Computed values

Sc₂Te (I4/mmm), +3% biaxial strain in the (001) plane, other dimensions held / PBEsol (remark: without LO-TO splitting) / highest phonon wavenumber at q = 0 (without LO–TO splitting) 268 1/cm
InGaPSb (P2221) / r2SCAN (remark: doubtful: the gap is so narrow that the bands may be crossed or inverted) / theoretical energy band gap 0.11 eV
InSiCN (P3m1) / DD-RSH-CAM / theoretical smallest valence-to-conduction band gap at the same k-point 2.736 eV
Sc₃ZnAl₂ (P4/mmm), -1.5% biaxial strain in the (110) plane / MACE-MPA-0 (machine-learned potential) / average volume per atom 18.8 Å³ per atom
Li3AsSe3S (Cm) / HSE06 / lowest optical phonon frequency at Γ (imaginary shown as negative) 63.81 1/cm
Ba₃SrNb₂O₉ (P3̄m1) / PBEsol / average volume per atom 15.5 Å³ per atom [experiment: Ba3SrNb2O9 (P63/mmc): volume 16.33 Å³/atom (diffraction)]
MoSi₂C₃ (I4̄m2) / PBEsol / average volume per atom 11.2 Å³ per atom
Ti₄RuAlC₂ (P6̄m2) / LDA / enthalpy of formation -0.67 eV/atom
Sc₂Mn₂Ni₃Rh (Fmmm) / r2SCAN / avg. distance from Ni to its 8 NNs 2.653 Å
TaTe₂H (R3m) / PET-OMAD-S+D3(BJ) (machine-learned potential) / modulus of rigidity (Hill average) 48.08 GPa / E_VRH 114.7 GPa / elastic tensor component C11 145.9 GPa / elastic tensor component C12 11.25 GPa / elastic tensor component C13 37.84 GPa / elastic tensor component C33 97.09 GPa
stannite Cu₂HgSnTe₄, +2.25% biaxial strain in the (001) plane / r²SCAN0 / average volume per atom 30.5 Å³ per atom
Zn2CuAl (Cmmm) / PBEsol / enthalpy of formation -0.02 eV/atom